Simulation summary

Formula & Space group & Case & Functional & Remark & Result & measured \\
\hline
Pd$_7$Cd & Fm$\bar{3}$m & biaxial ε$_∥$ = -2.4%, (110) plane & r²SCAN & - & density 11.80 g/cm3; mean nearest-neighbor separation 2.723 Å; minimum distance from Cd to its nearest neighbors 2.723 Å; largest Cd–ligand distance in the first coordination shell 2.876 Å; strain along the (110) plane normal 3.099 % & - \\
C2H2Cl4 & P21/c & - & r²SCAN+rVV10 & doubtful & average electron effective mass 7.53 m₀ & - \\
NpCuSe$_2$ & P2$_1$/c & - & PBEsol & - & atomic volume 20.0 Å^3/atom & volume 21.90 Å³/atom (100 K, diffraction) \\
BaMgCu & P4/nmm & - & r²SCAN & - & atomic volume 30.3 Å^3/atom & - \\
PbMoO4 & I41/a & at 16 GPa & LDA & - & atomic volume 12.2 Å^3/atom & PbMoO4 (I41/a) at ambient pressure: volume 14.88 Å³/atom (diffraction) \\
GaAl3SbPAs2 & Imm2 & Imm2 order with 50% unlike pairs & r²SCAN+D3(BJ) & - & total energy with respect to the Amm2-ordered phase 16.90 meV/atom & - \\
LuTe & P$\bar{6}$m2 & - & MACE-MPA-0 (machine-learned potential) & - & atomic volume 27.7 Å^3/atom & LuTe (Fm-3m): volume 26.48 Å³/atom (diffraction) \\
Be$_2$F$_3$I & Cm & ε_[010] = +1.5%, uniaxial & mBEEF & - & calculated direct band gap 5.545 eV & - \\